DFT results

r²SCAN gives the (001) face of Tl2CO3 (thallium(I) carbonate) in C2/m (film thickness 12.8 Å) a computed electronic band gap of 3.2 eV.
N12-SX gives Ga3Al2P3Sb2 in Imm2 a computed electronic band gap of 1.4 eV.
N12 predicts that a sheet of CaSn2S5 in Pmmn (1 layer) has a computed electronic band gap of 1.4 eV.
sX-LDA gives monoclinic hafnia (100) in P2_1/c (film thickness 5.0 Å) a computed electronic band gap of 4.8 eV. Experiment gives bulk HfO2 (monoclinic, P21/c) a band gap of 5.8 eV.
LDA (VWN) gives TaWCr2 in Fm-3m a computed electronic band gap of 0.0 eV.
mBEEF predicts that Zr2S3Se in Pmn2_1 has a computed electronic band gap of 1.2 eV.
r²SCAN gives Au6SrBa2 (10-10) in P6/mmm (film thickness 21.4 Å) a computed electronic band gap of 0.0 eV.
HSE06 gives Cr3Ti2TaP3 in Amm2 a computed electronic band gap of 0.0 eV.
HSE06 gives Ir3PdCa6Sr4 in P1 a computed electronic band gap of 0.0 eV.
HSE06 gives ilmenite-type MgGeO3 in R-3 a computed electronic band gap of 6.0 eV. Experiment gives MgGeO3 (Pbca) an optical gap of 5.68 eV (polycrystal, 295 K, diffuse reflectance).
HSE06 predicts that Ga3InP3As (11-20) in R3m (film thickness 4.0 Å) has a computed electronic band gap of 2.5 eV.
AM05 predicts that the (100) surface of CsKPdH4 in I-4m2 (12.1 Å film) has a computed electronic band gap of 2.7 eV.